DFT results

PBEsol+DMFT predicts that the barium nickel antimonide BaNi₂Sb₂ [I4/mmm, tetragonal] has a largest lasting moment of a d shell in the paramagnet of 0.067 μB, a largest instantaneous moment of a d shell of 0.939 μB and a mass enhancement of the quasiparticles of 1.277. PET-OMAD-S (machine-learned potential) predicts that Ta₄Zr₄SiGe₃ [Pm, monoclinic] has a bulk modulus of 149 GPa. Measurements on unstrained BaFeO3 (cubic perovskite, Pm-3m) find a saturation moment per atom of 0.7 μB (powder, in a saturating field, magnetisation). r2SCAN+SOC predicts that cubic BaFeO3 [Pm-3m] (-2.4% uniaxial strain along [111]) has a magnetic moment of 0.80 μB/atom. PET-OMat-S (machine-learned potential) predicts that the tantalum palladium antimonide Ta₂PdSb₃ [P-4m2, tetragonal] (remark: without LO-TO splitting) has a highest zone-center phonon of 196 cm-1. HSE12s gives intermetallic Ba₄AgAu₂Bi [R3m, rhombohedral] (R3m ordered phase, 25% dissimilar pairs) (remark: doubtful: it includes the strain energy of another functional's geometry) an energy relative to the R-3m order of 0.094 meV/atom. spline MEAM (force field) gives hcp Ti ((11-20) in-plane biaxial strain of +1%) an energy relative to the unstrained cell of 1.892 meV/atom and a mean in-plane stress, positive in tension of 1.739 GPa. SCAN predicts that Sc4NiIn3 [P4/mmm] (no spin) (remark: doubtful: it includes the strain energy of another functional's geometry) has an energy relative to the ferromagnetic start of 76.14 meV per Ni atom. PBEsol gives HgInN3O6 [R3] a hole mass (harmonic mean over directions) of 1.466 m_e. r2SCAN gives AcLaBa₂O₄I₂ [Pm, monoclinic] (Amm2 ordered phase, 53% dissimilar pairs) a theoretical band gap of 3.93 eV. HSE06 predicts that Sr4PbSeI2 [P2/m] has a theoretical smallest direct gap of 0.321 eV. PET-MAD-S 1.6 (machine-learned potential) gives the beryllium lead tin arsenide BePbSn₂As₄ [I-4, tetragonal] a bulk modulus of 48 GPa. r2SCAN predicts that the chromium ruthenium phosphide CrRuP [Pnma, orthorhombic] (pressurized to 5 GPa) has a lattice constant a of 6.105 Å, a lattice constant b of 3.743 Å, a lattice constant c of 6.850 Å, a density of 7.810 g/cm³, a mean distance to the nearest neighbour of 2.354 Å and a shortest distance from P to its first shell of neighbours of 2.272 Å. MACE-MPA-0 (machine-learned potential) gives the titanium cobalt phosphide TiCo₂P₂ [I4/mmm, tetragonal] (remark: without LO-TO splitting) a highest zone-center phonon of 499 cm-1. MACE-MPA-0 (machine-learned potential) gives LiBa4Bi3O12 [Im-3m] (+2% uniaxial strain along [111]) an energy relative to the unstrained cell of 2.333 meV/atom and a uniaxial stress, positive in tension of 2.308 GPa. rev-vdW-DF2 predicts that the iron tantalum telluride FeTaTe₃ [P2₁/m, monoclinic] (moments aligned ferromagnetically) has a magnetic moment of 0.35 μB/atom. SevenNet-l3i5 (machine-learned potential) predicts that Cd2NF [I41/amd] has a formation energy of -0.49 eV/atom. OFR2 gives intermetallic NbMoNi₂Co₄ [Cmmm, orthorhombic] a magnetic moment of 0.09 μB/atom. OFR2 gives the titanium cobalt ruthenium silicide Ti₂CoRuSi₂ [R3m, rhombohedral] a formation energy of -0.37 eV/atom. MACE-MPA-0 (machine-learned potential) gives intermetallic Al₅Zn [Pmma, orthorhombic] a lowest optical phonon at the zone centre (negative if imaginary) of 60.21 cm⁻¹. mBEEF gives AsS [Cmc21] a density of states within about 0.4 eV of the Fermi level of 0.403 states/eV per atom. PET-OMat-S (machine-learned potential) predicts that intermetallic ScRh₄Ga₃ [Pmmm, orthorhombic] has a lowest optical phonon at the zone centre (negative if imaginary) of 82.06 cm⁻¹. In the lab, HfSiO4 (amorphous) shows a static permittivity of 11. PBEsol gives HfSiO₄ [Cmmm, orthorhombic] a static dielectric constant of 23.7. LDA gives intermetallic LaPt [P6₃/mmc, hexagonal] a volume of 25.0 Å³/atom. PBEsol predicts that TeSe₃O [P1, triclinic] has a lattice constant a of 4.059 Å, a lattice constant b of 6.240 Å, a lattice constant c of 9.763 Å, a density of 5.285 g/cm³, a mean distance to the nearest neighbour of 2.246 Å and a shortest distance from O to its first shell of neighbours of 1.991 Å.